PET-OMAD-S (machine-learned potential) predicts that monoclinic YLiO2 (under uniaxial strain of -1.2% in the [010] direction) has an E_strain of 0.729 meV/atom and a stress along the uniaxial loading direction (positive for tension) of -1.530 GPa.
MACE-MPA-0 (machine-learned potential) predicts that Al2CuPtRu2 in P-4m2 has a mean atomic volume of 16.8 Å³/atom.
GFN1-xTB (tight binding) predicts that AlGaInP3 in Imm2 has a Voigt–Reuss–Hill shear modulus of 33.67 GPa, an E_VRH of 87.39 GPa, a Hill-averaged Poisson ratio of 0.298, an empirically predicted hardness HV of 5.085 GPa, a vL (polycrystal) of 5.665 km s⁻¹ and an aggregate shear-wave velocity VS of 3.041 km s⁻¹.
r2SCAN gives HVO2 in Cmcm a density of 4.054 g/cm^3, an average nearest-neighbor distance of 1.613 Å, a unit cell dimension a of 2.940 Å, a b-axis lattice constant of 11.75 Å, a length of lattice vector c of 3.980 Å and an average of the 6 shortest interatomic distances from the V site of 2.018 Å. As measured, HVO2 (montroseite, Pnma) has a density of 4 g/cm³.
PBE gives NbCu2KSe4 in Ama2 (pressure: 2 GPa) a unit cell dimension a of 7.572 Å, a b-axis lattice constant of 18.55 Å, a length of lattice vector c of 5.641 Å, a density of 4.820 g/cm^3, an average nearest-neighbor distance of 2.537 Å and a min. Cu–1NN distance of 2.426 Å. Experimentally, NbCu2KSe4 (Ama2) has a = 7.645, b = 18.791, c = 5.663 Å (diffraction, on the paper's own axes).
LDA predicts that ScGe2SbTe5 in P3m1 has a mean atomic volume of 28.0 Å³/atom.
PBE predicts that ordered PdGe0.5Si0.5 in P21 has a density of states within about 0.2 eV of the Fermi energy of 0.304 states/eV per atom.
rev-vdW-DF2 gives TaW2SnSe3S5 in P3m1 (+2.4% biaxial strain in the (0001) plane, other dimensions held) (remark: doubtful: the result may owe much to the strain of another method's geometry) a density of states within about 0.4 eV of the Fermi energy of 0.319 states/eV per atom.
LDA gives WS2 in P63/mmc a mean atomic volume of 17.1 Å³/atom. As measured, it has a volume of 17.68 Å³/atom (diffraction).
r2SCAN predicts that CdSbS2Br in C2/m has a min. optical phonon freq. at Γ (imag. as negative) of 29.25 cm⁻¹, a ⟨ε∞⟩ of 7.255 and an orientationally averaged refractive index in the long-wavelength limit of 2.693.
MACE-MPA-0 (machine-learned potential) predicts that AlCr3N in Pm-3m (constrained to the Cr3GaN lattice) has a bulk modulus of 236 GPa.
r2SCAN gives ordered PbHf0.5Ti0.5O3 in P4/mmm an E_f of -2.61 eV/atom.
PBEsol predicts that Na3Cr3GeO8 in P2/m (+2% uniaxial strain along [010], other dimensions held) has an electron effective mass m* of 0.99 m0.
PBE+D3(BJ) predicts that ordered W0.25Mo0.75Se0.75S0.75Te0.5 in Pm (biaxially strained by +4.5% in the (001) plane) has a mean atomic volume of 21.4 Å³/atom.
rev-vdW-DF2 gives 1T-TaSe2 in P-3m1 a mean atomic volume of 21.8 Å³/atom. Measurements on TaSe2 (P63/mmc) find a volume of 21.67 Å³/atom (diffraction).
rSCAN predicts that NiZrGe2 in Pmn21 (biaxially strained by +2% in the (010) plane) has a mean atomic volume of 16.6 Å³/atom.